First-principles data

AgGaS$_4$Zn$_2$ [I$\bar{4}$2m]; the study of doping limits (r²SCAN+rVV10, against HSE06's band edges); n-type doping limit below the conduction band minimum 0.93 eV; p-type doping limit above the VBM 0.65 eV
Sc2Zn16Ge [R3m], (10-11) surface; RPBE (remark: relaxed again to a volume 8% larger than its try's); ΔE$_{ads}$(OH) at the RPBE level -0.73 eV; chlorine adsorption energy calculated with the RPBE functional -1.39 eV; difference in adsorption energy (Cl minus OH) calculated with the RPBE functional -0.66 eV
Er$_2$Mn$_2$O$_7$ pyrochlore; DFT-r2SCAN; theoretical density 7.77 g/cm^3; E$_{compound}$ − E$_{competing}$ phases -88 meV atom⁻¹
Ag2CdGeTe3Se [Cm]; DFT-r2SCAN; modulus of rigidity (G) 14 GPa; Young's modulus E 38 GPa
Er₂CoAl₄Ge₂ [#139]; DFT-r2SCAN; volume 17.9 Å3/atom
anti-CdI2-type dititanium monoxide [P$\bar{3}$m1]; r²SCAN+rVV10; K$_0$ 202 GPa
MgZn2-type Re$_2$Y; DFT-r2SCAN; computed band gap 0.00 eV; vs experiment: band gap 0 eV (C14, a metal, no gap)
Cs2CdSe2 [Ibam]; DFT-HSE06; formation energy -1.14 eV per atom
MnCo [Pm-3m]; DFT-r2SCAN; theoretical density 8.25 g/cm^3; E$_{compound}$ − E$_{competing}$ phases 71 meV atom⁻¹; atomization energy per atom 4.10 eV per atom; N(E$_F$) 0.74 per eV per atom
CoFe$_2$(101) surface [I4/mmm]; DFT-r2SCAN; work function φ 3.99 eV
SeTi$_3$ [Cmcm], Br interstitial; DFT-r2SCAN; binding energy for single-Br insertion -1.97 eV; volume change on inserting one Br atom 22.9 Å3; change in total magnetization of the cell upon insertion of one Br atom 0.00 μ_B
erbium pyrosilicate(110) surface [C2/m]; DFT-r2SCAN (remark: 4f levels left out); electron affinity (semilocal DFT) 1.86 eV; ionization potential (semilocal DFT) 7.30 eV
Ga$_2$Ge$_2$Na [Imm2]; r²SCAN+rVV10; computed band gap 0.00 eV
AuB$_4$C$_{16}$N$_{16}$Zn(001) surface [C2/m]; r²SCAN+rVV10; surface energy per unit area 0.22 J/m2
Ag3Cu3P2S8 [P1]; DFT-HSE06; computed lowest direct bandgap 2.50 eV; vs experiment: Ag1.5Cu1.5PS4 (alloy, Pmn21): band gap 2.37 eV (diffuse reflectance)
Ce$_2$FeRu$_3$ [R$\bar{3}$m]; r²SCAN+rVV10; maximum atomic magnetic moment μ$_{max}$ 2.78 μ_B; J$_s$ 0.00 T; abs(P(E$_F$)) 0.00 %; FM stabilisation energy against the most favourable competing order -27 meV per magnetic atom
padmaite (BiPdSe); DFT-r2SCAN; computed band gap 0.00 eV; vs experiment: band gap 0 eV (a metal, no gap)
Ag$_2$O$_{13}$Ti$_6$ [C2/m], spin polarisation off; DFT-r2SCAN; theoretical density 4.64 g/cm^3; atomization energy per atom 6.24 eV per atom
CaAl2As2 [R-3m]; r²SCANh; computed band gap 0.90 eV
GaHo$_6$Ni$_2$ [Immm]; DFT-r2SCAN; theoretical density 9.11 g/cm^3; E$_{compound}$ − E$_{competing}$ phases 2 meV atom⁻¹; N(E$_F$) 0.81 per eV per atom
CoY$_2$(20$\bar{1}$) surface [C2/m]; DFT-r2SCAN (remark: on (20−1), C next to Y, H to Co and Y); CH$_4$ dissociated-state energy with the fragments next to each other (r2SCAN meta-GGA) -1.21 eV
BaLa$_2$Te$_4$ [I$\bar{4}$2d]; r²SCAN+rVV10; theoretical density 6.40 g/cm^3; E$_{compound}$ − E$_{competing}$ phases -9 meV atom⁻¹; atomization energy per atom 4.92 eV per atom
AlGeTe [R-3m], (0001) surface; r²SCAN+rVV10; valence band maximum below the vacuum level 5.02 eV
hafnium indium carbide MAX phase(20$\bar{2}$1) surface; r²SCAN+rVV10; surface energy per unit area 2.27 J/m2